At the MS-PBEl level, an ultrathin sheet of HfZrS2Te2 (space group C2/m) (3 layers) shows a density of states within about 0.2 eV of the Fermi energy of 0.133 states/eV per atom.

At the r2SCAN+D3(BJ) level, an ultrathin sheet of HfZrV2Se8 (hafnium zirconium vanadium selenide) (space group C2/m) (1 layer) shows a density of states within about 0.2 eV of the Fermi energy of 0.279 states/eV per atom, a near-EF spin polarization of 62.55 % and a largest on-site spin moment of 1.439 μ_B.

At the LDA level, a (1 0 0)-oriented surface of Rh2In2Sn intermetallic (space group P4/mbm) (10.6 Å film) shows a density of states within about 0.2 eV of the Fermi energy of 0.610 states/eV per atom.

At the HSE level, a (0 0 1)-oriented surface of Ba3Pd4Zn4 intermetallic (space group I-43m) (7.9 Å film) shows a density of states within about 0.2 eV of the Fermi energy of 0.383 states/eV per atom.

At the HSE level, a (0 1 0)-oriented surface of Sr2Pt2In intermetallic (space group C2/c) (11.9 Å film) shows a density of states within about 0.2 eV of the Fermi energy of 0.341 states/eV per atom.

At the HSE level, a (0 1 0)-oriented surface of ordered Mg1.5Zn4.5Al (space group Immm) (9.5 Å film) (remark: doubtful) shows a density of states within about 0.2 eV of the Fermi energy of 0.276 states/eV per atom.

According to HSEsol, a (1 0 1)-oriented surface of Pt2AgZn2 intermetallic (space group P4/mbm) (10.5 Å film) has a density of states within about 0.2 eV of the Fermi energy of 0.249 states/eV per atom.

According to HSE, a (100) film of Ni2AuGa (about 9 Å thick (on the ordered crystal's own axes), with Co for the outermost Ni) has a density of states within about 0.2 eV of the Fermi energy of 0.286 states/eV per atom, a near-EF spin polarization of -4.38 % and a largest on-site spin moment of 2.194 μ_B.

At the PBEsol+SOC level, Heusler DyAg2In shows a density of states within about 0.2 eV of the Fermi energy of 2.048 states/eV per atom, a largest on-site spin moment of 4.533 μ_B and a largest magnitude of the atomic orbital moment μL of 3.124 μ_B.

According to r2SCAN+rVV10, the (010) surface of CrRh5 (space group Cmmm) (11.2 Å film) has a density of states within about 0.2 eV of the Fermi energy of 1.115 states/eV per atom, a near-EF spin polarization of 27.44 % and a largest on-site spin moment of 2.613 μ_B.

According to HSE03, a (11-20)-oriented surface of SrMgPd2 intermetallic (space group R-3m) (4.5 Å film) has a density of states within about 0.2 eV of the Fermi energy of 0.462 states/eV per atom.

According to GGA-PBEsol, a (0 1 0)-oriented surface of Pd2Au3Sn2 intermetallic (space group C2/m) (7.0 Å film) (remark: doubtful) has a density of states within about 0.2 eV of the Fermi energy of 0.419 states/eV per atom.

According to HSE, Pd2AgGa intermetallic (space group P4/mmm) has a density of states within about 0.2 eV of the Fermi energy of 0.243 states/eV per atom and a ⟨vF⟩ of 10.38 10⁵ m/s.

At the r²SCAN level, a (100) slab of HfPd2Au6 intermetallic (about 12 Å thick (on the ordered crystal's own axes), with Hg for the outermost Au) shows a density of states within about 0.2 eV of the Fermi energy of 0.351 states/eV per atom.

According to GGA-PBEsol, a (0 1 0)-oriented surface of Sr2Au2Sb (strontium gold antimonide) (space group Immm) (9.9 Å film) (remark: doubtful) has a density of states within about 0.2 eV of the Fermi energy of 0.449 states/eV per atom.

According to r2SCAN+rVV10, a (1 0 0)-oriented surface of NbCoAl intermetallic (space group Pnma) (9.0 Å film) has a density of states within about 0.2 eV of the Fermi energy of 0.822 states/eV per atom.

According to mBEEF, PuRu2Si2 (plutonium ruthenium silicide) (space group I4/mmm) has a density of states within about 0.2 eV of the Fermi energy of 1.428 states/eV per atom, a near-EF spin polarization of 61.71 % and a largest on-site spin moment of 5.204 μ_B.

At the r2SCAN+SOC level, the (101) surface of WMoPd4 (space group P4/mmm) (10.6 Å film) shows a density of states within about 0.2 eV of the Fermi energy of 0.728 states/eV per atom.

According to r²SCAN, UAu2 intermetallic (space group P6/mmm) (remark: not the ground state) has a density of states within about 0.2 eV of the Fermi energy of 1.030 states/eV per atom, a ⟨vF⟩ of 2.859 10⁵ m/s, a near-EF spin polarization of 31.94 % and a largest on-site spin moment of 2.522 μ_B. Experiment gives it an ordered moment of 1 μB (for U, 2 K, magnetometry and neutron diffraction).

At the GGA-PBEsol level, a (110) slab of NbCu2 intermetallic (about 10 Å thick ({100} on the underlying cubic axes)) shows a density of states within about 0.2 eV of the Fermi energy of 0.735 states/eV per atom.

According to LDA, an ultrathin sheet of stage-2 LiC12 (2 layers) has a density of states within about 0.2 eV of the Fermi energy of 0.139 states/eV per atom.

According to r²SCAN, a (0 0 1)-oriented surface of BaAuGe2 (barium gold germanide) (space group Cmcm) (6.7 Å film) (remark: doubtful) has a density of states within about 0.2 eV of the Fermi energy of 0.658 states/eV per atom.

At the optB88-vdW level, a (110) film of Ca2PdAu (about 10 Å thick) shows a density of states within about 0.2 eV of the Fermi energy of 0.436 states/eV per atom.

According to HSE, a (10-10) slab of HfRhAs (hafnium rhodium arsenide) (about 11 Å thick (on the ordered crystal's own axes), with Ti for the outermost Hf) has a density of states within about 0.2 eV of the Fermi energy of 0.286 states/eV per atom.